KRbTiCl5 in No. 47, 1/1 superlattice
functional: DFT (PBEsol)
net magnetic moment: 0.12 μB per atom

Ni8N in No. 225
functional: PBEsol+DMFT
largest lasting moment of a d shell in the paramagnet: 0.551 μB
largest instantaneous moment of a d shell: 1.060 μB
mass enhancement of the quasiparticles: 2.396

rock-salt TaC in Fm-3m
functional: PET-OMAD-S (machine-learned potential)
shear modulus (Hill average): 156.3 GPa
Young's modulus (Hill average): 400.9 GPa
elastic constant C11: 663.2 GPa
elastic constant C12: 129.3 GPa
elastic constant C44: 107.5 GPa
Poisson's ratio (Hill average): 0.282
lab value: shear modulus 220 GPa (B1, 300 K), Young's modulus 560 GPa, C11 550 GPa (B1, single crystal, neutron data), C12 150 GPa (B1, single crystal, neutron data), C44 153 GPa (B1, single crystal, ultrasonics), Poisson's ratio 0.24 (experiment of Brown et al. 1966)

NbWIr6 in No. 164, 2/2 superlattice
functional: DFT (r2SCAN)
density of states within about 0.4 eV of the Fermi level: 0.464 states/eV per atom

Rh10SnPb in No. 65, 1/1 superlattice
functional: DFT (r2SCAN)
mean distance from Pb to its 12 nearest neighbours: 2.814 Å

LaTiGe in P4/nmm
functional: PBEsol+DMFT
largest lasting moment of a d shell in the paramagnet: 0.359 μB
largest instantaneous moment of a d shell: 1.654 μB
mass enhancement of the quasiparticles: 1.212

Ru2CuAl3 in No. 65
functional: DFT (PBEsol)
calculated band gap: 0.00 eV

L12 TiPd3
functional: DFT (r2SCAN)
volume: 14.7 Å³ per atom
lab value: volume 13.94 Å³/atom (diffraction)

vanadium antimonide (VSb) in No. 191
functional: DFT (PBEsol)
density of states within about 0.4 eV of the Fermi level: 0.847 states/eV per atom

AgRhCo in No. 25
functional: DFT (LDA)
density of states within about 0.4 eV of the Fermi level: 1.216 states/eV per atom
spin polarisation near the Fermi level: -22.18 %
largest spin moment on one atom: 1.619 μB

TiTaMo4 in F-43m
functional: PBEsol+DMFT
calculated band gap: 0.00 eV

Fe3Si in Pm-3n
functional: DFT (LDA)
net magnetic moment: 1.33 μB per atom
lab value: Fe3Si (Fm-3m): saturation moment per atom 1.2 μB (saturation magnetization)

Pb3SnSe2S2 in No. 25, 1/1 superlattice
functional: PET-OMAD-S (machine-learned potential)
remark: doubtful
highest zone-centre vibration of the computed cell: 187.7 cm⁻¹

Ni2BC in No. 38, 3/3 superlattice
functional: MS-B86bl
density of states within about 0.4 eV of the Fermi level: 0.460 states/eV per atom

platinum diselenide (PtSe2) in No. 205
functional: PET-OMAD-S (machine-learned potential)
formation energy: -0.24 eV per atom

In2Ga2AsPSb2 in P2, 2 + 2 superlattice
functional: DFT (PBEsol)
calculated band gap: 0.00 eV